Formula; Space group; System; Functional; Remark; Result; experiment
CoSb2O6; P-31m; -; PET-OMat-S (machine-learned potential); without LO-TO splitting; highest Γ-point phonon frequency 621 cm-1; -
L10 VRh; -; P = 9 GPa; hybrid DFT (HSE06); -; calculated energy gap 0.00 eV; -
Sn3PdNi12; P4/mmm; -; DFT-PBEsol; -; volume 12.2 Å^3/atom; -
ZrTiPd2; P4/mmm; (001) in-plane biaxial strain of -1.5%; DFT (r2SCAN); -; out-of-plane strain normal to (001) 1.675 %; -
As5P; -; free-standing 2D crystal, in-plane strain: +3%, biaxial; MACE-MPA-0 (machine-learned potential); without LO-TO splitting; highest Γ-point phonon frequency 288 cm-1; -
Cu2CoAl3; P4/mmm; -; DFT-PBEsol; -; volume 12.3 Å^3/atom; -
MnBAsO; Pmc2_1; -; DFT (LDA); -; net magnetization 0.00 μB/atom; -
Cd2SbPO6; Cmcm; -; PET-OMat-S (machine-learned potential); -; volume 15.1 Å^3/atom; -
Ni2Ir4GaAl; P4/mmm; -; DFT-PBEsol; -; "theoretical density 15.71 g/cm3; mean nearest-neighbour distance 2.562 angstrom; lattice constant a 4.186 angstrom; c-axis length 5.930 angstrom; average distance from the Ni site to its 8 nearest neighbors 2.565 angstrom"; -
Ag2AlGaTe4; I-4; -; DFT (r2SCAN); -; calculated energy gap 1.14 eV; -
HgPb3Se2Te2; Cmmm; (010) in-plane biaxial strain of -1.2%; vdW-DF2; -; volume 34.4 Å^3/atom; -
HfZrIr2Co2In2; P-4m2; (001) in-plane biaxial strain of -0.8%; hybrid DFT (HSE06); -; calculated energy gap 0.00 eV; -
Li9NTe3; Pm-3m; -; DFT (r2SCAN); -; E_f -0.97 eV atom⁻¹; -
SrRhH6; R-3m; -; SevenNet-0 (machine-learned potential); -; volume 10.7 Å^3/atom; -
CdSiF6; R-3; -; DFT-PBEsol; -; E_f -2.78 eV atom⁻¹; -
tetragonal perovskite SrRuO3; I4/mcm; -; vdW-DF-C09; -; net magnetization 0.30 μB/atom; SrRuO3 (Pnma): net moment = 0.324 μB/atom (roughly, extrapolated to 0 K, by SQUID magnetometry, on a single crystal)
CaIn2GeO6; R-3; -; DFT-PBEsol; doubtful; m_h* (harmonic average over directions) 2.610 m_e; -
CaZnV2O7; C2; -; hybrid DFT (HSE06); -; average distance from the Zn site to its 6 nearest neighbors 2.137 angstrom; -
Ta3Nb7; C2/m; +1% biaxial strain in the (010) plane, other dimensions held; hybrid DFT (HSE06); -; calculated energy gap 0.00 eV; -
ZrCo5; P6/mmm; -; DFT (LDA); -; "average DOS within approximately ±0.2 eV of the Fermi level 1.716 states/eV per atom; electron spin polarization in an energy window around E_F -51.46 %; largest local spin magnetic moment μ_spin 1.325 μB"; -
Pb7STe6; C2/m; (001) in-plane biaxial strain of -0.5%; hybrid DFT (HSE06); -; calculated direct band gap 1.047 eV; -
LiHfIrGe; F-43m; -; DFT (r2SCAN); -; lowest Γ-point phonon frequency excluding acoustic modes (imaginary reported as negative) 160.8 cm-1; -
SrGe3Te4; Pm; at the lattice parameters of BaGe3Te4; r²SCAN-L; -; "onset of the high-absorption region (α ≥ 10/μm) 1.317 eV; power reflection coefficient at 589 nm 43.35 %; refractive index n (λ = 589 nm) 4.046; k (589 nm) 1.763; refractive index n (λ = 193 nm) 1.068; k (193 nm) 1.739"; -
TlSbF4; C2; -; mTASK; -; effective mass of electrons 1.03 m_e; -
orthorhombic CuGeO3; Pmma; +4.5% shear, axes [001] and [100]; optB88-vdW; -; net magnetization 0.18 μB/atom; -
Na3AlF6; I4/mmm; -; vdW-DF-cx; doubtful; m_h* (harmonic average over directions) 5.601 m_e; -
TaNbSn4; I422; (110) in-plane biaxial strain of +4.5%; SevenNet-l3i5 (machine-learned potential); -; volume 23.6 Å^3/atom; -
C5H5NO3S; P2_1/c; P = 4 GPa; HSE06+D3(BJ); -; lowest Γ-point phonon frequency excluding acoustic modes (imaginary reported as negative) 33.04 cm-1; -
CaLiBi; P6_3/mmc; -; DFT (r2SCAN); -; m_h* (harmonic average over directions) 0.140 m_e; -
BaAl2ZrO6; R-3; -; DFT (r2SCAN); doubtful; m_h* (harmonic average over directions) 2.286 m_e; -
Ge2Si; I4/mmm; starting prototype: MoSi2; hybrid DFT (HSE06); -; "average DOS within approximately ±0.2 eV of the Fermi level 0.376 states/eV per atom; mean Fermi velocity ⟨v_F⟩ 12.15 10⁵ m/s"; -
InBiSe2; C2/m; -; DFT (r2SCAN); -; average DOS within approximately ±0.4 eV of the Fermi level 0.056 states/eV per atom; -